Within N12, CaRhCoP2 (I-4m2) (+1.5% (100) biaxial strain, out-of-plane dimension fixed) is found to have a magnetic moment of 0.14 μB/atom.
Within HSE03, MnFe8Ni3 (Pmmm) is found to have a magnetic moment of 2.62 μB/atom.
Within HLE17, Ni4SnSiO8 (F-43m) (parallel (FM) spin order) is found to have a magnetic moment of 0.57 μB/atom.
Within LDA, Co4Rh (I4/m) (at 16 GPa) is found to have a magnetic moment of 0.53 μB/atom.
Within PBEsol, ErIrSi3 (I4mm) (-0.8% strain applied along the [001] axis) is found to have a magnetic moment of 0.50 μB/atom.
Within N12, Co5In2Ni (R3m) (biaxially strained by +2% in the (10-10) plane) is found to have a magnetic moment of 0.99 μB/atom.
Within PBEsol, Co (Fm-3m) (-2% strain applied along the [001] axis) is found to have a magnetic moment of 1.63 μB/atom. As measured, unstrained Co (fcc, Fm-3m) has a saturation moment per atom of 1.7 μB (approximate value).
Within r²SCAN, Ti4Ru2Fe4Ir2Zn3Ga (Fmm2) (at 4 GPa) is found to have a magnetic moment of 0.33 μB/atom.
Within BEEF-vdW, Mn5CoIn6 (Immm) is found to have a magnetic moment of 1.24 μB/atom.
MnPt4Ni5 (P4/m) was studied in LDA, where its magnetic moment equals 0.55 μB/atom.
Within SCAN+rVV10, BaSr2FeO5 (Immm) (antiferromagnetic order between adjacent (001) planes) (remark: doubtful) is found to have a magnetic moment of 0.00 μB/atom.
Within r²SCAN, TiCo2Sn (P4/mmm) (biaxially strained by -1% in the (001) plane) is found to have a magnetic moment of 0.51 μB/atom. When unstrained TiCo2Sn (Fm-3m) is measured, the saturation moment per atom is 0.48 μB.
VMn3Te8 (R-3m) was studied in r2SCAN+rVV10, where its magnetic moment equals 0.90 μB/atom.
Mn3Al2Sn (Cmmm) was studied in LDA, where its magnetic moment equals 1.20 μB/atom.
Within HSE06, La2MnZnAs2S2 (P-4m2) (biaxially strained by +0.5% in the (100) plane) is found to have a magnetic moment of 0.00 μB/atom.
SrRuTeO6 (P312) was studied in LDA, where its magnetic moment equals 0.22 μB/atom.